Simulation summary

AM05 gives lead on the thallium site (Pb_Tl) (6-fold site) in Cs2Tl3Br5 [C2/m] (1 in 9) a theoretical largest eigenvalue gap in the neighborhood of the Fermi level of 2.784 eV and a theoretical E_gap (HOMO-LUMO) of 0.000 eV. evGW0@r2SCAN gives palladium on the titanium site (Pd_Ti) in anatase TiO2 (25% Pd) a theoretical largest eigenvalue gap in the neighborhood of the Fermi level of 2.812 eV and a theoretical E_gap (HOMO-LUMO) of 2.812 eV. As measured, undoped TiO2 (anatase, I41/amd) has a band gap of 3.2 eV (bulk value). WC gives NiHgF6 [R-3] a theoretical largest eigenvalue gap in the neighborhood of the Fermi level of 1.303 eV and a theoretical E_gap (HOMO-LUMO) of 1.303 eV. PBE0-1/3 predicts that AgBi3O4Br2 [Amm2] has a theoretical largest eigenvalue gap in the neighborhood of the Fermi level of 4.377 eV and a theoretical E_gap (HOMO-LUMO) of 4.377 eV. GGA-PBEsol gives antimony on the mercury site (Sb_Hg) in ordered Cd0.5Hg0.5Te [P3_121] (1 in 9) a theoretical largest eigenvalue gap in the neighborhood of the Fermi level of 0.303 eV and a theoretical E_gap (HOMO-LUMO) of 0.000 eV. SCAN predicts that S substituting for O in cubic BaSnO3 [Pm-3m] (16.7% S) has a theoretical largest eigenvalue gap in the neighborhood of the Fermi level of 0.747 eV and a theoretical E_gap (HOMO-LUMO) of 0.747 eV. When undoped BaSnO3 (perovskite, Pm-3m) is measured, the band gap is 3.0 eV (approximate). DD-RSH-CAM predicts that bromine on the oxygen site (Br_O) (3-fold site) in monoclinic GdNbO4 (1 in 16) has a theoretical largest eigenvalue gap in the neighborhood of the Fermi level of 3.221 eV, a theoretical E_gap (HOMO-LUMO) of 2.285 eV, a total magnetization of the cell of 27 μ_B and a largest on-site spin moment of 6.990 μ_B. As measured, undoped GdNbO4 (monoclinic fergusonite, C2/c) has a band gap of 4.93 eV (powder, UV-vis diffuse reflectance). HSE gives In6As5Sb [P-4m2] a theoretical largest eigenvalue gap in the neighborhood of the Fermi level of 0.308 eV and a theoretical E_gap (HOMO-LUMO) of 0.308 eV. r²SCAN predicts that a neutral Mg-on-Sn antisite (site 3 of 4) in a sheet of MgSn4ZnO6 (36-atom cell) has a theoretical largest eigenvalue gap in the neighborhood of the Fermi level of 2.738 eV and a theoretical E_gap (HOMO-LUMO) of 2.738 eV. HSE predicts that neutral copper on the niobium site (Cu_Nb) in Cu3NbS2Te2 [Cmm2] (32-atom cell) has a theoretical largest eigenvalue gap in the neighborhood of the Fermi level of 1.193 eV and a theoretical E_gap (HOMO-LUMO) of 0.099 eV. DFT-LDA gives neutral silver on the scandium site (Ag_Sc) in Sc2Ag2SnS6 [C2/m] (33-atom cell) a theoretical largest eigenvalue gap in the neighborhood of the Fermi level of 0.347 eV and a theoretical E_gap (HOMO-LUMO) of 0.000 eV. HSE predicts that Al substituting for Si (site 4 of 5) in Ti3Si5C8 [Pm] (1 in 10) has a theoretical largest eigenvalue gap in the neighborhood of the Fermi level of 1.277 eV, a theoretical E_gap (HOMO-LUMO) of 0.084 eV, a total magnetization of the cell of 1 μ_B and a largest on-site spin moment of 0.190 μ_B. SOGGA11 predicts that RbCuCl3 [C2/c] has a theoretical largest eigenvalue gap in the neighborhood of the Fermi level of 4.269 eV and a theoretical E_gap (HOMO-LUMO) of 0.363 eV. HSE gives arsenic on the nitrogen site (As_N) (site 4 of 4) in YSc6N7 [Immm] (1 in 14) a theoretical largest eigenvalue gap in the neighborhood of the Fermi level of 0.444 eV and a theoretical E_gap (HOMO-LUMO) of 0.444 eV. HSE12s predicts that K2Te3 [Pnma] has a theoretical largest eigenvalue gap in the neighborhood of the Fermi level of 1.285 eV and a theoretical E_gap (HOMO-LUMO) of 1.285 eV. r²SCAN predicts that calcium on the lanthanum site (Ca_La) in rhombohedral LaAlO3 [R-3c] (1 in 8) has a theoretical largest eigenvalue gap in the neighborhood of the Fermi level of 4.444 eV and a theoretical E_gap (HOMO-LUMO) of 0.000 eV. Measurements on undoped LaAlO3 (R-3c) find a band gap of 5.6 eV (single crystal, optical measurement). DD-PBE0 predicts that chalcopyrite CuBSe2 has a theoretical largest eigenvalue gap in the neighborhood of the Fermi level of 2.175 eV and a theoretical E_gap (HOMO-LUMO) of 2.175 eV. DD-RSH-CAM predicts that monoclinic ZnWO4 has a theoretical largest eigenvalue gap in the neighborhood of the Fermi level of 5.462 eV and a theoretical E_gap (HOMO-LUMO) of 5.462 eV. HSE predicts that CsYIn2Br6 [R3] has a theoretical largest eigenvalue gap in the neighborhood of the Fermi level of 3.560 eV and a theoretical E_gap (HOMO-LUMO) of 3.560 eV. HSE predicts that a neutral missing tellurium atom (V_Te) (next to 2 Hg and 2 Zn) in HgZnSeTe [Pm] (24-atom cell) has a theoretical largest eigenvalue gap in the neighborhood of the Fermi level of 0.948 eV and a theoretical E_gap (HOMO-LUMO) of 0.948 eV. RS-DDH gives strontium on the lanthanum site (Sr_La) (6-fold site) in La3NbO7 [Pnma] (1 in 12) (remark: doubtful: the k-mesh, or the interpolation on it, may be too coarse) a theoretical largest eigenvalue gap in the neighborhood of the Fermi level of 4.149 eV and a theoretical E_gap (HOMO-LUMO) of 0.136 eV. As measured, undoped La3NbO7 (phase not stated) has a band gap of 3.9 eV (powder). TASK predicts that gallium on the zinc site (Ga_Zn) in Ag2ZnI4 [Pmn2_1] (1 in 4) (remark: doubtful) has a theoretical largest eigenvalue gap in the neighborhood of the Fermi level of 1.648 eV. r²SCAN predicts that the neutral hydrogen interstitial (H_i) in ordered Mg0.5Hg0.5Te [P-4m2] (32-atom cell) has a theoretical largest eigenvalue gap in the neighborhood of the Fermi level of 0.994 eV and a theoretical E_gap (HOMO-LUMO) of 0.000 eV. HSE gives ordered GaP0.75As0.25 [R3m] a theoretical largest eigenvalue gap in the neighborhood of the Fermi level of 2.036 eV and a theoretical E_gap (HOMO-LUMO) of 2.036 eV. Measurements on GaP0.75As0.25 (alloy, F-43m) find a band gap of 2.12 eV (300 K, indirect, single-crystal epitaxial film, optical measurement).